With BEEF-vdW, we obtain for triclinic C6H2B2Cl2O4 (space group P-1, #2) a calculated Eg^dir of 3.605 eV.

With HSE06, we obtain for Na4CdAs2 (space group R-3m) a calculated Eg^dir of 1.215 eV, a harmonic average of the effective mass of holes over crystal directions of 0.644 mₑ, a VRH shear modulus G of 11.70 GPa, a VRH-averaged elastic modulus E of 29.88 GPa, an elastic stiffness constant C11 of 43.68 GPa and an elastic stiffness constant C12 of 10.55 GPa.

With r2SCAN+D3(BJ), we obtain for perfluoronaphthalene (C10F8) a calculated Eg^dir of 3.253 eV.

Calculations on monoclinic C16H6S6 (space group C2/c, #15) (P = 6 GPa) with EV93 yield a calculated Eg^dir of 1.489 eV.

With HSE06, we obtain for monoclinic Hg2Zn3MgTe6 (space group C2, #5) (under biaxial strain of +0.8% in the (001) plane) a calculated Eg^dir of 1.414 eV, a strain energy of 0.606 meV atom⁻¹ and an avg. in-plane stress (+ = tension) of 0.405 GPa.

With HSE06, we obtain for rhombohedral Al3GaIn3P7 (space group R3m, #160) (under biaxial strain of -1% in the (0001) plane) a calculated Eg^dir of 2.115 eV, a strain energy of 2.589 meV atom⁻¹ and an avg. in-plane stress (+ = tension) of -1.804 GPa.

With r2SCAN+rVV10, we obtain for orthorhombic CO2 (space group Cmce, #64) a calculated Eg^dir of 7.806 eV.

With HSEsol, we obtain for rhombohedral AlInO3 (space group R3c, #161) (under biaxial strain of -1% in the (10-10) plane) a calculated Eg^dir of 4.059 eV.

With HSE06, we obtain for orthorhombic ordered Sc0.625Ga0.375N (space group C222, #21) a calculated Eg^dir of 2.226 eV and a ΔE vs. P2/m order of 8.889 meV atom⁻¹.

Measurements on unstrained CaTiO3 (orthorhombic perovskite, Pnma) find a smallest direct gap of 3.5 eV (Gamma-Gamma, approximate). With GW (G0W0 from r2SCAN), we obtain for tetragonal CaTiO3 (space group I4/mcm) (+1.6% uniaxial strain along [100]) a calculated Eg^dir of 3.934 eV.

Calculations on rhombohedral ordered Mg0.25Hg0.75S0.5Se0.5 (space group R3m, #160) (under biaxial strain of -2% in the (0001) plane) with HSE06 yield a calculated Eg^dir of 0.512 eV.

With M06-2X, we obtain for monoclinic ordered Si0.5Ge2.5N4 (space group Pm, #6) (strained +3.6% in shear between [001] and [010]) a calculated Eg^dir of 7.493 eV.

Calculations on Sn2As2Se5 (space group P-3m1) (+1.5% shear strain between [1-100] and [0001]) with rev-vdW-DF2 (remark: doubtful: the gap is so narrow that the bands may be crossed or inverted) yield a calculated Eg^dir of 0.203 eV.

Calculations on monoclinic Mg6Te5Se (space group C2/m, #12) with r2SCAN-L yield a calculated Eg^dir of 0.950 eV.

Experimentally, unstrained InSe (rhombohedral, R3m) has a smallest direct gap of 1.35 eV. Calculations on monoclinic InSe (space group C2/m, #12) (under biaxial strain of -1.5% in the (100) plane) with optB88-vdW (remark: doubtful: the k-points may have missed a band edge, or a crossing of bands) yield a calculated Eg^dir of 1.346 eV.

Calculations on GaBN2 (space group Aem2) with vdW-DF-cx yield a calculated Eg^dir of 3.379 eV.

Calculations on tetragonal TiLi2F6 (space group P42/mnm, #136) (under biaxial strain of +0.8% in the (100) plane) with HSE12 yield a calculated Eg^dir of 7.343 eV.

With evGW@r2SCAN, we obtain for rhombohedral Ag3KRb2Sb2 (space group R-3m, #166) (under biaxial strain of -1% in the (10-10) plane) a calculated Eg^dir of 2.101 eV.

Calculations on orthorhombic Sc2Ba2O5 (space group Pbam, #55) (P = 8 GPa) with GLLB-SC yield a calculated Eg^dir of 6.158 eV.

Calculations on NaLiZnTe2 (space group I-4m2) with PBEsol yield a calculated Eg^dir of 1.289 eV.

With B1WC, we obtain for monoclinic C26H16O2 (space group P21/c, #14) (under biaxial strain of +1% in the (010) plane) a calculated Eg^dir of 2.689 eV.

Calculations on CdBiI (space group P21/m) with HSE06+D3(BJ) yield a calculated Eg^dir of 1.121 eV.

With HSE06, we obtain for orthorhombic Pb3Mg2S3Se2 (space group Imm2, #44) (under biaxial strain of +2% in the (001) plane) a calculated Eg^dir of 1.525 eV, a strain energy of 6.217 meV atom⁻¹ and an avg. in-plane stress (+ = tension) of 2.068 GPa.

As measured, unstrained MoCaO4 (tetragonal scheelite, I41/a) has a band gap of 3.79 eV (powder, UV-vis diffuse reflectance). Calculations on scheelite-type MoCaO4 (under biaxial strain of +2% in the (001) plane) with HSE06@PBE yield a calculated Eg^dir of 5.233 eV.